DFT results

PBE predicts that Hf3V2Sn3 (P63/mcm) has a highest spin moment of any atom of 0.000 Bohr magnetons.
PBE gives titanium mononitride (+2% biaxial strain in (110), no Poisson relaxation) a DOS within ~0.2 eV of EF of 0.453 states/eV per atom, a ⟨vF⟩ of 6.646 10⁵ m/s, a strain energy of 15.20 meV per atom and an average of the two in-plane principal stresses (tension taken as positive) of 11.96 GPa.
PBEsol predicts that CsLiSnN2 (P-4m2) (-0.5% biaxial strain in the (001) plane) has a volume per atom of 19 Å^3/atom.
PBE predicts that Li2NbO6Ta (C2, no. 5) (+1% strain along [001], no Poisson relaxation) has an average electron effective mass of 2.09 m0.
HSE06@PBE predicts that Cd3Se3O10 (P21) has a calculated minimum direct band gap of 4.946 eV. Measurements on Cd3Se3O10 (P21) find a band gap of 4.39 eV (298 K, UV-vis diffuse reflectance).
bond-order (force field) gives gallium(III) arsenide ((001) biaxial strain, ε = -3%) (remark: without LO-TO splitting) an ω_max(Γ) of 318 cm⁻¹. In the lab, unstrained GaAs (F-43m) shows a highest zone-centre phonon of 267.5 cm⁻¹ (zone-centre TO phonon).
r²SCAN predicts that ThNiSn (F-43m) has a lowest Γ-point phonon frequency excluding acoustic modes (imaginary reported as negative) of 141.5 cm⁻¹.
r²SCAN gives GaInTe2 (I222, no. 23) a lattice parameter a of 6.990 Å, a b lattice parameter of 8.369 Å, a unit-cell edge length c of 8.478 Å, a ρ_calc of 5.889 g/cm^3, a mean nearest-neighbour distance of 2.886 Å and a shortest bond length from Ga to its first coordination sphere of 2.660 Å.
PBEsol gives LuTaO4 (Pnc2) a Debye characteristic temperature from elastic data of 284.0 K.
LDA gives C3GeO8 (C2, no. 5) a calculated minimum direct band gap of 4.284 eV.
r²SCAN predicts that Al2PSb (R-3m) has a ΔEf of -0.1 eV/atom.
LDA+U predicts that tetragonal rutile vanadium(IV) oxide (non-spin-polarized) has a DOS within ~0.4 eV of EF of 0.670 states/eV per atom.
r2SCAN+rVV10 predicts that InB2N3 (Fmm2) has a hole conductivity effective mass (directional harmonic mean) of 1.074 m0.
PBE gives CrHf2N4Ti (P2/m, no. 10) ((100) biaxial strain, ε = +3%) a DOS within ~0.2 eV of EF of 0.487 states/eV per atom, a spin polarization P close to the Fermi level of 1.72 %, a highest spin moment of any atom of 1.817 Bohr magnetons, a strain energy of 27.68 meV per atom and an average of the two in-plane principal stresses (tension taken as positive) of 13.72 GPa.
PBE+U predicts that F8Fe5LiO4 (Cmmm, no. 65) has a net spin moment of 0.3 Bohr magnetons per atom.
PBEsol predicts that CrN5Ti2Zr2 (Immm, no. 71) (+1.5% uniaxial deformation along [100]) has a lattice parameter a of 3.124 Å, a b lattice parameter of 4.357 Å, a unit-cell edge length c of 15.27 Å, a ρ_calc of 6.393 g/cm^3, a mean nearest-neighbour distance of 2.141 Å and a shortest bond length from Cr to its first coordination sphere of 2.159 Å.